DFT results

We ran rigid-ion Morse (force field) on SrZrO3 (Imma) and found that its average volume per atom is 14 Å³ per atom. Experimentally, SrZrO3 (Pnma) has a volume of 13.79 Å³/atom (diffraction).

When AgInTe2 (R3m) (-0.8% biaxial strain parallel to (11-20)) is calculated with PBE, the theoretical energy band gap is 0.0 eV. Experimentally, unstrained AgInTe2 (I-42d) has a band gap of 0.96 eV.

When AlGaSe2Te (R3m) (on the lattice of ScGaSe2Te) is calculated with r²SCAN+rVV10, the theoretical energy band gap is 0.0 eV.

We ran EAM (force field) on Ag2CoPb (Fm-3m) (remark: not the ground state) and found that its average volume per atom is 19 Å³ per atom.

We ran PBE+D3 on BiSb3Se4Te2 (Pm) (+1.5% biaxial strain parallel to (001)) (remark: doubtful: the gap is so narrow that the bands may be inverted) and found that its directionally averaged hole effective mass (harmonic mean) is 0.133 mₑ.

When PdNiSi (P-62m) is calculated with PET-OMat-S (machine-learned potential), the average volume per atom is 13 Å³ per atom.

We ran PBE on FeCoPdNi (Pmmm) (+2.4% shear strain between [001] and [100]) and found that its average DOS within approximately ±0.2 eV of the Fermi level is 0.670 states/eV per atom, its spin polarization near E_F is -58.41 %, its maximum local spin moment is 2.897 Bohr magnetons, its strain-induced change in total energy is 2.748 meV atom⁻¹ and its τ_shear is 2.943 GPa.

When GaH2F (P4/mmm) is calculated with PW91, the lowest optical phonon frequency at Γ (imaginary shown as negative) is 73.61 cm^-1.

When MgCl2 (Pnnm) is calculated with HSE06, the theoretical energy band gap is 5.9 eV. When MgCl2 (R-3m) is measured, the band gap is 9.2 eV.

We ran PBE on ZrO2 (P42/nmc) (-2.25% [110] uniaxial strain) and found that its average volume per atom is 11 Å³ per atom. Experimentally, unstrained ZrO2 (P42/nmc) has a volume of 11.16 Å³/atom (diffraction).

We ran PBEsol on AsGa2AlN4 (Pm) and found that its electron effective mass is 0.43 mₑ.

We ran LDA on RbBi2 (Fd-3m) and found that its compression modulus is 34 GPa.

We ran PBEsol on ScInGa2O6 (R3) (+2% [1-100] uniaxial strain) and found that its average lateral strain is -0.677 %.

We ran r²SCANh on SnGe4SSe4 (C2/m) (remark: doubtful: the step to a band edge, which was taken from another method's bands, may not hold here) and found that its theoretical energy band gap is 0.0 eV.

When KO3Cl phase II (R3m) is calculated with r2SCAN, the mass density is 2.514 g/cm^3, the ⟨d_NN⟩ is 1.769 Å, the lattice parameter a is 5.743 Å and the ⟨d⟩ from the K site to its 9 NNs is 2.936 Å. Measurements on KO3Cl (monoclinic, P21/m) find a density of 2.32 g/cm³ (specific gravity).

We ran PBEsol on InGa4AlN6 (Cm) (+2% biaxial strain parallel to (010)) and found that its longest Ga bond length in the first coordination shell is 2.034 Å and its lattice strain perpendicular to the (010) planes is -1.207 %.